compound & space group & case & functional & remark & highest optical phonon frequency at Γ [cm^-1] & observed \\
\hline
Hf$_{2}$V$_{3}$Os & R$\bar{3}$m & - & MACE-MPA-0 (machine-learned potential) & without LO-TO splitting & 216 & - \\
V$_{4}$CdO$_{10}$ & Amm2 & - & PET-OMat-S (machine-learned potential) & without LO-TO splitting & 1056 & - \\
Cr$_{10}$FeCo & I4/mmm & - & SevenNet-0 (machine-learned potential) & without LO-TO splitting & 212 & - \\
Mg$_{2}$Hg$_{4}$Se$_{4}$TeS & Cm & - & PET-OMat-S (machine-learned potential) & without LO-TO splitting & 319 & - \\
YLu2Ag3 & P4/mmm & - & SevenNet-l3i5 (machine-learned potential) & without LO-TO splitting & 116 & - \\
Cu$_{5}$Co$_{3}$Ni$_{6}$ & Cm & - & PET-OMat-S (machine-learned potential) & without LO-TO splitting & 288 & - \\
HfTiO4 & P-421m & +0.8% biaxial strain in the (001) plane & DFT (PBEsol) & without LO-TO splitting & 786 & - \\
In3Ga3AsN5 & Pm & - & GFN1-xTB (tight binding) & without LO-TO splitting & 499 & - \\
C$_{2}$H$_{8}$N$_{4}$O$_{3}$ & P2$_{1}$/c & at a pressure of 0.5 GPa & r2SCAN+D3(BJ) & without LO-TO splitting & 3525 & - \\
Pu & Fddd & +3.6% biaxial strain in the (010) plane & LDA+SOC & doubtful: it relaxed to a cell whose proportions differ from the given one's by over 8%; without LO-TO splitting & 151 & - \\
MgInH$_{5}$ & Immm & - & DFT (PBEsol) & without LO-TO splitting & 1922 & - \\
Ga$_{2}$BN$_{3}$ & Imm2 & at a pressure of 5 GPa & MACE-MPA-0 (machine-learned potential) & without LO-TO splitting & 870 & - \\
NbFeIr$_{2}$ & P4/mmm & - & HSE06 hybrid DFT & doubtful; without LO-TO splitting & 233 & - \\
LiSrHfNbO$_{6}$ & F$\bar{4}$3m & - & MACE-MPA-0+D3(BJ) (machine-learned potential) & without LO-TO splitting & 896 & - \\
Al5As3Se3 & Pmm2 & - & SevenNet-0 (machine-learned potential) & without LO-TO splitting & 389 & - \\
Cs$_{2}$YInI$_{6}$ & P4/mmm & - & MACE-MPA-0 (machine-learned potential) & without LO-TO splitting & 165 & - \\
InBi & P4/nmm & +4.5% biaxial strain in the (100) plane, other dimensions held & MACE-MPA-0 (machine-learned potential) & without LO-TO splitting & 111 & - \\
MnCo2In3 & P4/mmm & - & MACE-MPA-0 (machine-learned potential) & without LO-TO splitting & 173 & - \\
CsRbBr2F4 & R-3m & - & DFT-LDA & doubtful: it relaxed to a cell whose proportions differ from the given one's by over 8%; without LO-TO splitting & 474 & - \\
MgAuSb & F-43m & +2% biaxial strain in the (001) plane & DFT (PBEsol) & without LO-TO splitting & 208 & - \\
C$_{9}$H$_{8}$INO$_{2}$S & P$\bar{1}$ & - & rVV10 & without LO-TO splitting & 3052 & - \\
Na$_{2}$YBiO$_{4}$ & P2/m & - & MACE-MPA-0 (machine-learned potential) & without LO-TO splitting & 461 & - \\
CS$_{2}$ & Pnma & at a pressure of 1.5 GPa & r2SCAN+D3(BJ) & without LO-TO splitting & 1571 & CS2 (Cmce) at ambient pressure: highest zone-centre phonon = 1530 cm⁻¹ (ATR infrared) \\
B2 NpSe & - & - & HSE06 hybrid DFT & doubtful; without LO-TO splitting & 132 & - \\